Simulation summary

| Compound | Space group | System | Method | Result | experiment |
|---|---|---|---|---|---|
| VZnAl2 intermetallic | I-4m2 | - | r²SCAN | average DOS within approximately ±0.2 eV of the Fermi level 0.510 states/eV per atom; Fermi velocity averaged over the Fermi surface 3.633 10⁵ m/s | - |
| full-Heusler Co2FeAl | - | [001] axis strained uniaxially by -1.2% | LDA | average DOS within approximately ±0.2 eV of the Fermi level 0.499 states/eV per atom; Fermi velocity averaged over the Fermi surface 3.789 10⁵ m/s; spin polarization ratio near the Fermi energy -10.76 %; maximum local spin moment 2.538 Bohr magnetons; energy relative to the unstrained structure 0.960 meV per atom; σ_uniaxial (tensile > 0) -2.256 GPa | CoFe0.5Al0.5 (Pm-3m): ordered moment 2.68 μB (film, 10 nm, for Fe, 300 K, XMCD sum rules) |
| MgCdPd3Si | R3m | +1.6% uniaxial strain along [1-100] | vdW-DF3-opt2 | average DOS within approximately ±0.2 eV of the Fermi level 0.224 states/eV per atom; energy relative to the unstrained structure 1.754 meV per atom; σ_uniaxial (tensile > 0) 2.240 GPa | - |
| SrInF6 (strontium indium fluoride) | Fm-3m | - | MGGAC | average DOS within approximately ±0.2 eV of the Fermi level 2.274 states/eV per atom | - |
| B19 MoPt | - | - | MS-PBEl | average DOS within approximately ±0.2 eV of the Fermi level 0.657 states/eV per atom; Fermi velocity averaged over the Fermi surface 3.952 10⁵ m/s | - |
| 1T-CrSe2 | - | - | HSE | average DOS within approximately ±0.2 eV of the Fermi level 0.359 states/eV per atom; spin polarization ratio near the Fermi energy 32.49 %; maximum local spin moment 2.993 Bohr magnetons | - |
| TiMoCo2 | Cmmm | - | r²SCAN | average DOS within approximately ±0.2 eV of the Fermi level 0.995 states/eV per atom; Fermi velocity averaged over the Fermi surface 3.567 10⁵ m/s; polarization-averaged intraband plasma energy 5.609 eV; bulk resistivity × MFP, directional mean 6.444 10⁻¹⁶ Ω m² | - |
| Pb7Si3 | R3m | - | optB86b-vdW | average DOS within approximately ±0.2 eV of the Fermi level 0.468 states/eV per atom | - |
| MoNi2Cu intermetallic | P4/mmm | - | r²SCAN | average DOS within approximately ±0.2 eV of the Fermi level 0.693 states/eV per atom; polarization-averaged intraband plasma energy 5.681 eV; intraband plasma frequency ω_p (E ∥ ab) 5.829 eV; c-axis Drude plasma frequency 5.373 eV; bulk resistivity × MFP, directional mean 8.692 10⁻¹⁶ Ω m²; basal-plane ρλ 8.454 10⁻¹⁶ Ω m² | - |
| La4NiAl3 | Pmm2 | - | r²SCAN | average DOS within approximately ±0.2 eV of the Fermi level 0.945 states/eV per atom | - |
| NiIn2 intermetallic | Fm-3m | constrained to the PdIn2 lattice | r²SCAN | average DOS within approximately ±0.2 eV of the Fermi level 0.480 states/eV per atom; Fermi velocity averaged over the Fermi surface 9.238 10⁵ m/s; maximum local spin moment 0.000 Bohr magnetons | - |
| Ta2Pd intermetallic | P4/nmm | +2.25% shear deformation between [001] and [100] | rVV10 | average DOS within approximately ±0.2 eV of the Fermi level 0.824 states/eV per atom | - |
| BaSr2Zn intermetallic | I4/mmm | - | r2SCAN+SOC | average DOS within approximately ±0.2 eV of the Fermi level 0.957 states/eV per atom | - |
| YCdGa intermetallic | P63mc | at 4 GPa | r2SCAN+SOC | average DOS within approximately ±0.2 eV of the Fermi level 0.134 states/eV per atom | - |
| Ga3Al2AsSb4 | R3m | -2.4% uniaxial strain along [0001], other dimensions held | GGA-PBEsol | average DOS within approximately ±0.2 eV of the Fermi level 0.049 states/eV per atom; energy relative to the unstrained structure 5.547 meV per atom; σ_uniaxial (tensile > 0) -2.706 GPa | - |
| HfTi2MoN4 (hafnium titanium molybdenum nitride) | P3m1 | - | HSE | average DOS within approximately ±0.2 eV of the Fermi level 0.406 states/eV per atom | - |
| Rh2ZnIn | P4/mmm | - | SCAN | average DOS within approximately ±0.2 eV of the Fermi level 0.307 states/eV per atom; Fermi velocity averaged over the Fermi surface 6.571 10⁵ m/s | - |
| TaZrVN3 (tantalum zirconium vanadium nitride) | P-6 | - | optB88-vdW | average DOS within approximately ±0.2 eV of the Fermi level 0.403 states/eV per atom | - |
| MgZr2In intermetallic | Fm-3m | - | r²SCAN | average DOS within approximately ±0.2 eV of the Fermi level 0.796 states/eV per atom; Fermi velocity averaged over the Fermi surface 3.005 10⁵ m/s | - |
| HfTiGe2 | P2/m | - | r²SCAN | average DOS within approximately ±0.2 eV of the Fermi level 0.395 states/eV per atom; Fermi velocity averaged over the Fermi surface 4.070 10⁵ m/s; polarization-averaged intraband plasma energy 4.115 eV; bulk resistivity × MFP, directional mean 17.48 10⁻¹⁶ Ω m² | - |
| Y2Fe4Si3Ge | Amm2 | - | MS1 | average DOS within approximately ±0.2 eV of the Fermi level 0.802 states/eV per atom | - |
| Ga | Cmcm | - | LDA | average DOS within approximately ±0.2 eV of the Fermi level 0.337 states/eV per atom; Fermi velocity averaged over the Fermi surface 14.42 10⁵ m/s | - |
| ZrGaAl2 intermetallic | I4/mmm | at 20 GPa | r²SCAN | average DOS within approximately ±0.2 eV of the Fermi level 0.270 states/eV per atom; Fermi velocity averaged over the Fermi surface 7.322 10⁵ m/s | - |
| W3V2C5 (tungsten vanadium carbide) | P-6m2 | - | GGA-PBEsol | average DOS within approximately ±0.2 eV of the Fermi level 0.533 states/eV per atom; polycrystalline shear modulus in the Voigt-Reuss-Hill approximation 220.4 GPa; polycrystalline Young's modulus (Hill) 549.0 GPa; elastic stiffness constant C11 624.6 GPa; elastic stiffness constant C12 227.3 GPa; elastic stiffness constant C13 171.8 GPa | - |
| Pd2NiSn intermetallic | Fm-3m | - | r2SCAN+SOC | average DOS within approximately ±0.2 eV of the Fermi level 0.571 states/eV per atom | - |
| TiW2NbC4 (titanium tungsten niobium carbide) | Pmm2 | - | HSE | average DOS within approximately ±0.2 eV of the Fermi level 0.309 states/eV per atom | - |
| In2NSb | Pmc21 | - | r2SCAN-L | average DOS within approximately ±0.2 eV of the Fermi level 0.208 states/eV per atom | - |
| LaPt3Cu2 | P6/mmm | - | GGA-PBEsol | average DOS within approximately ±0.2 eV of the Fermi level 0.491 states/eV per atom; polycrystalline shear modulus in the Voigt-Reuss-Hill approximation 76.61 GPa; polycrystalline Young's modulus (Hill) 200.5 GPa; elastic stiffness constant C11 285.8 GPa; elastic stiffness constant C12 125.7 GPa; elastic stiffness constant C13 111.6 GPa | - |
| AlB4P4Sb | Imm2 | - | LDA | average DOS within approximately ±0.2 eV of the Fermi level 0.038 states/eV per atom | - |
| TiCu2Sn intermetallic | P4/mmm | - | OFR2 | average DOS within approximately ±0.2 eV of the Fermi level 0.706 states/eV per atom; Fermi velocity averaged over the Fermi surface 3.360 10⁵ m/s | - |
| La2Ni3P4 (lanthanum nickel phosphide) | P-4m2 | - | GGA-PBEsol | average DOS within approximately ±0.2 eV of the Fermi level 0.398 states/eV per atom; polycrystalline shear modulus in the Voigt-Reuss-Hill approximation 80.36 GPa; polycrystalline Young's modulus (Hill) 201.0 GPa; elastic stiffness constant C11 237.4 GPa; elastic stiffness constant C12 86.37 GPa; elastic stiffness constant C13 90.52 GPa | - |
| BaAu | P63/mmc | - | WC | average DOS within approximately ±0.2 eV of the Fermi level 0.632 states/eV per atom; Fermi velocity averaged over the Fermi surface 4.890 10⁵ m/s | - |